DFT results

* C6H16Cu2N2O12 (P-1), at a pressure of 1 GPa: HSE06+D3(BJ) wavenumber of the lowest-lying optical phonon at the Brillouin zone centre (negative if imaginary) 48.31 cm^-1
* C7H4BrNS (P21): evGW0@r²SCAN theoretical E_g^dir 4.979 eV
* Zr2Sn2PtSe10 (zirconium tin platinum selenide) (P3m1): LDA (remark: doubtful: it includes the strain energy of another functional's geometry) E_f -0.7 eV atom⁻¹
* In2GaAl2N5 (indium gallium aluminum nitride) (I-4m2): PET-OMAD-S (machine-learned potential) second-order elastic constant C44 100.0 GPa, polycrystalline Poisson's ratio ν (Hill average) 0.299, empirical Vickers hardness estimate 11.52 GPa, longitudinal wave speed c_L in a polycrystal 6.884 km/s, transverse elastic wave velocity in the polycrystal 3.686 km/s, Debye temperature from elastic constants 527.9 K
* Ba4Pd4Li3CdZn4 (R3m): PET-OMat-S (machine-learned potential) wavenumber of the lowest-lying optical phonon at the Brillouin zone centre (negative if imaginary) 43.52 cm^-1
* intermetallic Ni4Rh5Zn (P4/mmm): r²SCAN volume per atom 12 Å^3/atom
* Ru3GaGe2 (ruthenium gallium germanide) (P6/mmm): MACE-MPA-0 (machine-learned potential) second-order elastic constant C44 56.19 GPa, polycrystalline Poisson's ratio ν (Hill average) 0.355, longitudinal wave speed c_L in a polycrystal 5.058 km/s, transverse elastic wave velocity in the polycrystal 2.396 km/s, Debye temperature from elastic constants 313.0 K
* C6H10Cl4N4Pd (P-1): HSE06+D3 theoretical E_g 3.6 eV
* intermetallic Co3Ru4Cu5 (P3m1): r²SCAN volume per atom 12 Å^3/atom
* SrCaTi4O10 (strontium calcium titanium oxide) (P1), (100) in-plane biaxial strain of -1%: r²SCAN (remark: doubtful) m_h* (harmonic average over directions) 3.374 mₑ
* InGa3PSb3 (Pmm2): vdW-DF-C09 volume per atom 28 Å^3/atom
* α-SeO2, shear strain of +6.75% between the [110] and [001] directions: rev-vdW-DF2 optical absorption threshold at 10 per micron 3.765 eV, 589 nm reflectivity 16.31 %, refractive index at 589 nm 2.355, extinction coefficient at 589 nm 0.000, refractive index at 193 nm 1.555, extinction coefficient at 193 nm 1.353 [experimental value: unstrained SeO2 (P42/mbc): refractive index = 1.76 (at 589 nm)]
* Ca3MgSi6 (calcium magnesium silicide) (Pm): PBEsol E_f -0.1 eV atom⁻¹
* Sn4SO7 (R3): PBEsol optical absorption threshold at 10 per micron 2.695 eV, 589 nm reflectivity 21.14 %, refractive index at 589 nm 2.659, extinction coefficient at 589 nm 0.315, refractive index at 193 nm 2.352, extinction coefficient at 193 nm 1.005
* Tl3SeO3F3 (R3m): HSE06 E_f -1.2 eV atom⁻¹
* SiGeS4 (I-4), under biaxial strain of -3% in the (100) plane, other dimensions fixed: LDA (remark: doubtful) m_h* (harmonic average over directions) 1.024 mₑ
* InAlWO6 (P-31c): PBEsol electron band mass 0.96 mₑ
* h-BN (P63/mmc), +1% uniaxial strain along [1-100]: r²SCAN+rVV10 volume per atom 9 Å^3/atom [experimental value: unstrained BN (P63/mmc): volume = 9.04 Å³/atom (diffraction)]
* CaBiAsO6 (P312): RPA@r²SCAN E_f -1.7 eV atom⁻¹
* NpCuPO (P4/nmm): PBEsol E_f -1.5 eV atom⁻¹
* RbCuMnTe2 (rubidium copper manganese telluride) (I-4m2), under uniaxial strain of +2.4% in the [001] direction, other dimensions fixed: r²SCAN largest atomic spin magnetic moment 4.320 Bohr magnetons, E_strained − E_unstrained 1.750 meV per atom, uniaxial stress (tension positive) 0.860 GPa
* intermetallic Rh3NiAl6 (Amm2), at a pressure of 12 GPa: r²SCAN unit-cell edge length a 4.273 Å, b-axis lattice constant 4.273 Å, unit cell dimension c 13.86 Å, density ρ 6.946 g/cc, average nearest-neighbor distance ⟨d_NN⟩ 2.490 Å, smallest first-neighbour distance of rhodium 2.463 Å
* CdPdPtGe2 (cadmium palladium platinum germanide) (I-4m2): r²SCAN electronic DOS in a window of about ±0.2 eV centered on the Fermi energy 0.342 states/eV per atom
* Nb4FeIr3 (I4/mmm): rev-vdW-DF2 (remark: doubtful: it includes the strain energy of another functional's geometry) E_f -0.3 eV atom⁻¹